Computed values

CdHgBe$_2$S$_4$ [P3m1], -0.75% [0001] uniaxial strain
functional: GGA-PBEsol
lattice constant a: 3.741 Å
lattice constant c: 12.65 Å
density: 4.973 g/cm³
mean distance to the nearest neighbour: 2.225 Å
shortest distance from Cd to its first shell of neighbours: 2.457 Å
longest distance from Cd to its first shell of neighbours: 2.470 Å

TiTaSi4 [C2/m]
functional: GGA-PBEsol
lattice constant a: 13.58 Å
lattice constant b: 3.525 Å
lattice constant c: 7.166 Å
density: 6.603 g/cm³
mean distance to the nearest neighbour: 2.492 Å
β of the conventional cell: 90.07 °

Cs$_2$Rb$_3$Fe$_3$O$_6$ [I$\bar{4}$2d]
functional: PBE+U
lattice constant a: 8.976 Å
lattice constant c: 15.16 Å

Tl$_2$Ti$_2$V$_2$O$_{11}$ [C2/m]
functional: PBE+U
lattice constant a: 15.32 Å
lattice constant b: 3.661 Å
lattice constant c: 10.34 Å
β of the conventional cell: 132.1 °

La$_4$Mn$_3$FeSi$_4$ [Pmm2], +1.5% equibiaxial strain in (001)
functional: GGA-PBEsol
lattice constant a: 4.094 Å
lattice constant b: 8.147 Å
lattice constant c: 7.118 Å
density: 6.215 g/cm³
mean distance to the nearest neighbour: 2.572 Å
shortest distance from La to its first shell of neighbours: 3.000 Å

Li6Hf2O7 [C2/c], +1.5% biaxial strain in the (001) plane
functional: GGA-PBE
lattice constant a: 10.58 Å
lattice constant b: 6.069 Å
lattice constant c: 10.11 Å
density: 5.312 g/cm³
mean distance to the nearest neighbour: 2.025 Å
shortest distance from Li to its first shell of neighbours: 1.964 Å
experiment: Li6Hf2O7 (C2/c): a = 10.416, b = 5.968, c = 10.159 Å (powder X-ray diffraction, on the paper's own axes)

CaCu5-type GdCo$_5$, -1.5% [0001] uniaxial strain
functional: GGA-PBE
lattice constant a: 4.959 Å
lattice constant c: 3.895 Å
density: 9.049 g/cm³
mean distance to the nearest neighbour: 2.491 Å
shortest distance from Co to its first shell of neighbours: 2.417 Å
longest distance from Co to its first shell of neighbours: 2.479 Å
experiment: unstrained GdCo5 (CaCu5 type, P6/mmm): density = 8.828 g/cm³ (X-ray density); unstrained GdCo5 (P6/mmm): a = 4.98, c = 3.98 Å

HgPSe$_3$ [C2/m], +2% equibiaxial strain in (001)
functional: PBE+D3(BJ)
lattice constant a: 6.738 Å
lattice constant b: 11.58 Å
lattice constant c: 6.991 Å
density: 6.051 g/cm³
mean distance to the nearest neighbour: 2.330 Å
shortest distance from Se to its first shell of neighbours: 2.204 Å
experiment: unstrained HgPSe3 (monoclinic, C2/c): density = 6.05 g/cm³ (directly measured, not X-ray)

MnCoAs [Pmm2]
functional: GGA-PBEsol
lattice constant a: 3.521 Å
lattice constant b: 3.541 Å
lattice constant c: 5.949 Å
density: 8.454 g/cm³
mean distance to the nearest neighbour: 2.335 Å

CdZnCl4 [C2/m], +1.2% biaxial strain in the (100) plane
functional: PBE+D3(BJ)
lattice constant a: 11.73 Å
lattice constant b: 3.735 Å
lattice constant c: 6.536 Å
density: 3.776 g/cm³
mean distance to the nearest neighbour: 2.520 Å
shortest distance from Cd to its first shell of neighbours: 2.643 Å

LuCr$_5$Al$_7$ [Imm2]
functional: GGA-PBE
lattice constant a: 5.048 Å
lattice constant b: 8.723 Å
lattice constant c: 8.819 Å

Ta$_2$WMoSi$_8$ [Cmm2], -3% equibiaxial strain in (100)
functional: GGA-PBE
lattice constant a: 4.655 Å
lattice constant b: 7.785 Å
lattice constant c: 8.927 Å
density: 8.895 g/cm³
mean distance to the nearest neighbour: 2.566 Å
shortest distance from Si to its first shell of neighbours: 2.551 Å

MoCr$_3$O$_8$ [Cmmm]
functional: GGA-PBE
lattice constant a: 6.385 Å
lattice constant b: 6.496 Å
lattice constant c: 5.924 Å
density: 5.135 g/cm³
mean distance to the nearest neighbour: 1.929 Å
shortest distance from O to its first shell of neighbours: 1.916 Å

Co$_3$Al$_5$ [Pm], -2% equibiaxial strain in (001)
functional: GGA-PBEsol
lattice constant a: 4.188 Å
lattice constant b: 2.709 Å
lattice constant c: 8.898 Å
density: 5.277 g/cm³
mean distance to the nearest neighbour: 2.413 Å
shortest distance from Al to its first shell of neighbours: 2.369 Å

Ta$_2$O$_5$ (tantalum(V) oxide) [Cmmm], -1.5% [100] uniaxial strain
functional: GGA-PBE
lattice constant a: 3.813 Å
lattice constant b: 13.26 Å
lattice constant c: 3.893 Å
density: 7.456 g/cm³
mean distance to the nearest neighbour: 1.944 Å
shortest distance from O to its first shell of neighbours: 1.915 Å
experiment: unstrained Ta2O5 (phase not stated): density = 8.2 g/cm³ (given as specific gravity)

TaNbRu$_5$Pt [Pmm2], -2% equibiaxial strain in (001)
functional: GGA-PBE
lattice constant a: 3.827 Å
lattice constant b: 3.835 Å
lattice constant c: 7.967 Å
density: 13.84 g/cm³
mean distance to the nearest neighbour: 2.709 Å
shortest distance from Ru to its first shell of neighbours: 2.709 Å

ordered Ga$_{0.75}$Al$_{0.25}$P [Amm2], pressurized to 6 GPa
functional: GGA-PBEsol
lattice constant a: 3.774 Å
lattice constant b: 7.546 Å
lattice constant c: 10.66 Å
density: 3.938 g/cm³
mean distance to the nearest neighbour: 2.309 Å
shortest distance from P to its first shell of neighbours: 2.308 Å

Y2ScInN4 [R3m], +0.5% biaxial strain in the (11-20) plane
functional: GGA-PBE
lattice constant a: 3.397 Å
lattice constant c: 32.77 Å
density: 6.011 g/cm³
mean distance to the nearest neighbour: 2.362 Å
shortest distance from Sc to its first shell of neighbours: 2.292 Å
longest distance from Sc to its first shell of neighbours: 2.376 Å

ZrWO$_5$ [I4mm], pressurized to 5 GPa
functional: LDA
lattice constant a: 5.254 Å
lattice constant c: 9.405 Å
density: 4.542 g/cm³
mean distance to the nearest neighbour: 1.846 Å
shortest distance from Zr to its first shell of neighbours: 1.961 Å
longest distance from Zr to its first shell of neighbours: 1.991 Å

C15 HfW$_2$
functional: GGA-PBEsol
lattice constant a: 7.542 Å
density: 16.91 g/cm³
mean distance to the nearest neighbour: 2.820 Å
experiment: a = 7.594 Å (MgCu2 type), density = 16.8 g/cm³ (approximate)

Ag2PbHfS4 [C2/m]
functional: GGA-PBEsol
lattice constant a: 13.59 Å
lattice constant b: 3.722 Å
lattice constant c: 7.269 Å
density: 6.878 g/cm³
mean distance to the nearest neighbour: 2.612 Å
β of the conventional cell: 106.6 °

Ru3PtNi3Ge4 [P3m1], -0.75% biaxial strain in the (0001) plane
functional: GGA-PBEsol
lattice constant a: 3.979 Å
lattice constant c: 10.93 Å
density: 10.69 g/cm³
mean distance to the nearest neighbour: 2.408 Å
shortest distance from Ge to its first shell of neighbours: 2.299 Å
longest distance from Ge to its first shell of neighbours: 2.816 Å

GaAlAsSb [P3m1], +0.5% [1$\bar{1}$00] uniaxial strain
functional: GGA-PBE
lattice constant a: 4.242 Å
lattice constant c: 20.72 Å
density: 4.544 g/cm³
mean distance to the nearest neighbour: 2.556 Å
shortest distance from Al to its first shell of neighbours: 2.492 Å
longest distance from Al to its first shell of neighbours: 2.691 Å

β-tin silicon, -1% equibiaxial strain in (001)
functional: GGA-PBEsol
lattice constant a: 4.721 Å
lattice constant c: 2.659 Å
density: 3.147 g/cm³
mean distance to the nearest neighbour: 2.452 Å
shortest distance from Si to its first shell of neighbours: 2.452 Å
longest distance from Si to its first shell of neighbours: 2.659 Å
experiment: unstrained Si (Fd-3m): density = 2.33 g/cm³ (bulk)

Al$_5$InSb$_6$ [P31m]
functional: LDA
lattice constant a: 7.546 Å
lattice constant c: 7.178 Å
density: 4.599 g/cm³
mean distance to the nearest neighbour: 2.661 Å
shortest distance from Sb to its first shell of neighbours: 2.637 Å
longest distance from Sb to its first shell of neighbours: 2.795 Å

ZrSe$_2$ (zirconium diselenide) [P$\bar{3}$m1], -1% [1$\bar{1}$00] uniaxial strain
functional: PBE+D3(BJ)
lattice constant a: 3.707 Å
lattice constant c: 6.024 Å
density: 5.735 g/cm³
mean distance to the nearest neighbour: 2.674 Å
shortest distance from Se to its first shell of neighbours: 2.674 Å
longest distance from Se to its first shell of neighbours: 2.681 Å
experiment: unstrained ZrSe2 (P-3m1): density = 5.47 g/cm³; unstrained ZrSe2 (octahedral, P-3m1): a = 3.77, c = 6.138 Å (metal-rich sample)

CuGaAl [Fmmm]
functional: GGA-PBEsol
lattice constant a: 4.871 Å
lattice constant b: 8.499 Å
lattice constant c: 8.503 Å
density: 6.048 g/cm³
mean distance to the nearest neighbour: 2.527 Å
shortest distance from Ga to its first shell of neighbours: 2.578 Å

beta-Sn [I41/amd], -2% biaxial strain in the (001) plane
functional: GGA-PBEsol
lattice constant a: 5.712 Å
lattice constant c: 3.199 Å
density: 7.554 g/cm³
mean distance to the nearest neighbour: 2.966 Å
shortest distance from Sn to its first shell of neighbours: 2.966 Å
longest distance from Sn to its first shell of neighbours: 3.199 Å
experiment: unstrained Sn (white tin (tetragonal), I41/amd): density = 7.31 g/cm³; unstrained Sn (β, I41/amd): a = 5.83, c = 3.18 Å

AlTiNbO6 [P42nm], +1% uniaxial strain along [110]
functional: GGA-PBEsol
lattice constant a: 4.601 Å
lattice constant c: 8.811 Å
density: 4.696 g/cm³
mean distance to the nearest neighbour: 1.926 Å
shortest distance from O to its first shell of neighbours: 1.895 Å
longest distance from O to its first shell of neighbours: 2.012 Å

Ni4GeSi3 [Pm], +0.5% uniaxial strain along [100]
functional: GGA-PBE
lattice constant a: 5.276 Å
lattice constant b: 3.364 Å
lattice constant c: 5.693 Å
density: 6.437 g/cm³
mean distance to the nearest neighbour: 2.306 Å
shortest distance from Ge to its first shell of neighbours: 2.357 Å

ordered Mg$_{0.5}$Zn$_{0.5}$Te [P3m1], +3% equibiaxial strain in (11$\bar{2}$0)
functional: GGA-PBEsol
lattice constant a: 4.474 Å
lattice constant c: 7.521 Å
density: 4.515 g/cm³
mean distance to the nearest neighbour: 2.702 Å
shortest distance from Zn to its first shell of neighbours: 2.677 Å
longest distance from Zn to its first shell of neighbours: 2.728 Å

edgarbaileyite (Hg$_6$Si$_2$O$_7$), +1% equibiaxial strain in (010)
functional: GGA-PBEsol
lattice constant a: 11.96 Å
lattice constant b: 7.449 Å
lattice constant c: 6.087 Å
density: 9.009 g/cm³
mean distance to the nearest neighbour: 1.857 Å
shortest distance from Hg to its first shell of neighbours: 2.173 Å
experiment: Hg6Si2O7 (C2/m): a = 11.725, b = 7.698, c = 5.967 Å (Guinier X-ray powder diffraction, on the paper's own axes); unstrained Hg6Si2O7 (edgarbaileyite, C2/m): density = 9.13 g/cm³ (X-ray density)